DFT results

Compound & Symmetry & Case & Method & Remark & Static dielectric constant & lab value \\
\hline
ordered Sn0.5Si0.5O2 & Cmmm & - & DFT-PBEsol & - & 12.9 & - \\
sinoite (Si2N2O) & - & at 10 GPa & DFT-PBE & - & 6.2 & Si2N2O (Cmc21): static permittivity = 6.1 (ceramic, sintered with lithium oxide additive) \\
rhombohedral AlLaO3 & R-3c & - & DFT-PBEsol & - & 26.7 & static permittivity = 24 (perovskite, 300 K, length-dependent impedance measurement) \\
LiBeP & P4/nmm & +1.5% biaxial strain in the (001) plane, other dimensions held & DFT-PBE & - & 16.5 & - \\
Na2PdC2 & P-3m1 & -1% biaxial strain in the (0001) plane & DFT-PBEsol & doubtful & 12.2 & - \\
ordered ZnS0.5Se0.5 & P-4m2 & ε_biax = -1.6% in the (001) plane & DFT-PBEsol & - & 9.5 & - \\
cubic perovskite KZnF3 & Pm-3m & -1.6% uniaxial strain along [001] & DFT-r2SCAN & - & 8.3 & unstrained KZnF3 (Pm-3m): static permittivity = 8.6 (single crystal, infrared reflectivity at room temperature) \\
Li2PdO2 & Immm & - & DFT-PBEsol & - & 11.7 & - \\
TiO2 & Pnma & (001)-plane biaxial strain: -4.5%, cell clamped out of plane & DFT-PBEsol & - & 11.8 & unstrained TiO2 (rutile, P42/mnm): static permittivity = 100 (static) \\
YLaO3 & P3m1 & - & DFT-PBE & - & 24.3 & YLaO3 (Pnma): static permittivity = 29 (film, La2O3 and Y2O3 combined 1:1) \\
CuLiS & F-43m & - & DFT-PBEsol & doubtful & 11.4 & - \\
MgNaSb & P4/nmm & ε_biax = -2.4% in the (001) plane & DFT-PBE & doubtful & 16.5 & - \\
Sc4GaN5 & C2/m & - & DFT-PBE & - & 62.8 & - \\
SnF2 & P41212 & (110)-plane biaxial strain: +2%, cell clamped out of plane & DFT-PBE & - & 13.1 & - \\
B1 KF & - & under uniaxial strain of +1% in the [001] direction & r2SCAN+D3(BJ)-ATM & - & 5.4 & unstrained KF (Fm-3m): static permittivity = 5.5 (table mostly at 300 K) \\
Al2GaP3 & I-4m2 & ε_biax = +2% in the (100) plane & DFT-PBEsol & - & 11.5 & - \\